Calculated properties

HfRhPdSn(110) surface (F$\bar{4}$3m, no. 216), 9.2 Å thick film by r2SCAN -> surface energy γ 1.4 J m⁻²
Au$_{3}$Sb$_{2}$ (Ibam, no. 72), gallium on the antimony site (Ga$_{Sb}$), site fraction 1/12 by r2SCAN -> DOS near E$_{F}$ (about ±0.4 eV) 0.379 states/eV per atom
LaPd$_{7}$ (Fm$\bar{3}$m, no. 225), neutral antisite palladium on the lanthanum sublattice (Pd$_{La}$), 32 atoms/cell by PBEsol (remark: doubtful) -> DOS near E$_{F}$ (about ±0.4 eV) 1.284 states/eV per atom
Rb$_{2}$ReBr$_{6}$(111) surface (Fm$\bar{3}$m, no. 225), 12.1 Å thick film by HISS (remark: not the ground state; doubtful: it includes the strain energy of another functional's geometry) -> surface energy γ 0.1 J m⁻²
Hf4TiN5 (I4/m), (100) surface, 3.5 Å film by MS1 -> calculated VBM–CBM gap 0.0 eV
Zr$_{5}$InPb$_{3}$ (P6$_{3}$/mcm, no. 193), zinc on the indium site (Zn$_{In}$), site fraction 1/4 by optPBE-vdW (remark: doubtful: it includes the strain energy of another functional's geometry) -> ΔE$_{sub}$ -0.4 eV
ScBiGa4Al2N8 (Pm) by MACE-MPA-0 (machine-learned potential) -> polycrystalline shear modulus in the Voigt-Reuss-Hill approximation 60.97 GPa, VRH Young's modulus 159.3 GPa, largest normal-mode wavenumber at the simulation cell's Brillouin-zone center 623.9 cm⁻¹, ΔH$_{mix}$ relative to BiGa$_{2}$AlN$_{4}$ (Ama2) and ScGa$_{2}$AlN$_{4}$ (Ama2) -0.975 meV/atom, isotropic Poisson ratio (VRH) 0.307, longitudinal acoustic velocity (polycrystalline average) 6.171 km s⁻¹
CaPtGe (P$\bar{6}$2m, no. 189) by PBEsol -> average volume per atom 19 Å³/atom; vs experiment: CaPtGe (Pnma): volume = 19.59 Å³/atom (diffraction)